First-principles data

DFT-HSE06 predicts that antimonselite (Sb₂Se₃) has a calculated direct band gap of 1.44 eV. Measurements on Sb2Se3 (Pnma) find a smallest direct gap of 1.22 eV.
r2SCAN+rVV10 predicts that tetragonal Ga₂SnTe in I4̄2d has a V/N of 29 Å³ per atom.
DFT-r2SCAN predicts that an orthorhombic DyPtAl(100) slab in Pnma has a work function of 2.8 eV.
r2SCAN+U gives Ba4SrFeSb2O12 in I4/mmm a V/N of 15 Å³ per atom.
r2SCAN+rVV10 predicts that dry ice (CO₂) has a V/N of 13 Å³ per atom. Measurements on it find a volume of 14.82 Å³/atom (150 K, diffraction).
DFT-r2SCAN predicts that monoclinic BAs₃O₆ in P2₁ has a V/N of 16 Å³ per atom.
DFT-r2SCAN predicts that wurtzite GaSb in P6₃mc (temperature: 300) has a maximum directional lattice thermal conductivity at 300 K from the Boltzmann transport equation with r2SCAN of 30.80 W/m·K, a Tr(κL)/3 of the isotopically pure material at 300 K (BTE, r2SCAN functional) of 30.11 W/m·K, a 4ph scattering rate Γ_4ph normalised by the total rate for heat-carrying modes at 300 K (BTE with r2SCAN force constants) of 17.2 %, a phonon mean free path at 50% cumulative lattice thermal conductivity at 300 K (BTE, r2SCAN) of 322.2 nm, a r2SCAN-BTE κl ∥ a at 300 K of 30.80 W/m·K and a κph(300 K) parallel to b from the Peierls–Boltzmann equation at the r²SCAN level of 30.80 W/m·K. As measured, GaSb (F-43m) has a thermal conductivity of 32 W/(m K).
DFT-HSE06 gives NdBN2 in P21 (remark: 4f levels left out) a calculated direct band gap of 2.84 eV.
G₀W₀@r2SCAN (with r2SCAN's spin-orbit coupling added) gives Ca2SnGeTe4 in Cmmm a calculated direct bandgap Eg,dir (G0W0 with SOC) of 0.63 eV and a calculated difference between the direct and fundamental band gaps (G0W0+SOC) of 0.00 eV.
r2SCAN+rVV10 gives cubic TlPbF₃ in Pm3̄m a B0 of 50 GPa.
DFT-r2SCAN gives LaNiO3 in R-3c a maximum local magnetic moment of 0.98 μB, a magnetisation μ0M of 0.21 T, a magnitude of the spin polarization at the Fermi level of 100 % and an energy by which FM order is favored over the best competing order of 12 meV per magnetic atom.
DFT-HSE06 predicts that hexagonal TiF₂ in P6₃/mmc has a calculated E_gap of 2.2 eV.